Simulation summary

Experiment gives TaB2 (P6/mmm) a volume of 8.93 Å³/atom (diffraction). When AlB2-type tantalum diboride is calculated with TM, the V/N is 9.1 Å³ per atom.

We ran DFT-r2SCAN on BT2 (No. 62) (-0.75% biaxial strain in the (100) plane) and found that its effective mass of electrons is 2.01 m_0.

When CuAg₃Cd₂Ge₂S₂Te₆ (No. 1) is calculated with PBE0, the calculated minimum vertical band gap is 1.355 eV.

When Nb₃Mo₁₃ (No. 38) (-1.6% biaxial strain in the (001) plane) is calculated with DFT-r2SCAN, the V/N is 15.8 Å³ per atom.

We ran DFT-r2SCAN on Sr₄Au₃Sb (No. 139) (-1% biaxial strain in the (001) plane) and found that its cell length a is 5.445 Å, its lattice constant c is 15.55 Å, its ρ_calc is 7.659 g/cm^3, its mean NN distance is 3.300 Å, its minimum first-shell distance around Sb is 3.367 Å and its maximum distance from Sb to its first-shell neighbors is 3.367 Å.

We ran SCAN on Mg2VSb3 (Cmc21) (on the lattice of Mg2PSb3) and found that its density of states within about 0.4 eV of the Fermi energy is 0.589 states/eV per atom, its spin polarisation near the Fermi level is 4.37 % and its maximum spin magnetic moment on a single atom is 2.371 Bohr magnetons.

We ran DFT-PBEsol on Fe3AlSiGe (P4/mmm) and found that its calculated band-gap energy is 0.00 eV.

When CsKRhF₆ (No. 156) (+1.5% shear strain between [0001] and [1-100]) is calculated with DFT-HSE06, the maximum spin magnetic moment on a single atom is 0.805 Bohr magnetons.